fluorite-type Al₂Cu, at 10 GPa by GGA-PBE -> volume per atom 15.0 Å^3/atom; vs observed: Al2Cu (I4/mcm) at ambient pressure: volume = 14.96 Å³/atom (diffraction)
BeZnO2 (Pmn21), -3% biaxial strain in the (001) plane by optB88-vdW -> volume per atom 9.0 Å^3/atom
SnO (stannous oxide) (Pmn2₁, #31), -1% uniaxial strain along [001] by PBE+D3(BJ) -> volume per atom 18.6 Å^3/atom; vs observed: unstrained SnO (P4/nmm): volume = 17.48 Å³/atom (diffraction)
O₈SiSnZn₄ (I4̄, #82), -1.5% biaxial strain in the (110) plane by PET-OMat-S (machine-learned potential) -> volume per atom 12.7 Å^3/atom
GeSi2 (I-4m2), -1% uniaxial strain along [001] by PET-OMAD-S (machine-learned potential) -> volume per atom 20.7 Å^3/atom
O₆PbSrZr₂ (P4/mmm, #123) by GGA-PBE -> volume per atom 14.6 Å^3/atom
LiNi3Cu3Sn (Amm2), -0.8% biaxial strain in the (100) plane by SevenNet-0 (machine-learned potential) -> volume per atom 12.4 Å^3/atom
Co₂GePt₂Si₃ (Pm, #6), +2.4% biaxial strain in the (001) plane by GGA-PBEsol -> volume per atom 13.8 Å^3/atom
ferroelectric LiTaO3 (R3c), +0.8% uniaxial strain along [0001] by r2SCAN+SOC -> volume per atom 10.5 Å^3/atom; vs observed: unstrained LiTaO3 (R3c): volume = 10.57 Å³/atom (293 K, diffraction)
InPS₄ (I4̄, #82), +2% biaxial strain in the (001) plane by GGA-PBE -> volume per atom 26.6 Å^3/atom; vs observed: unstrained InPS4 (I-4): volume = 23.87 Å³/atom (diffraction)
GeN₄Si₂ (P2₁/m, #11), -1.6% biaxial strain in the (001) plane by GFN1-xTB (tight binding) -> volume per atom 11.6 Å^3/atom
AlAs₂Ga₂Sb (P3m1, #156), +2% biaxial strain in the (10-10) plane by GGA-PBEsol -> volume per atom 25.4 Å^3/atom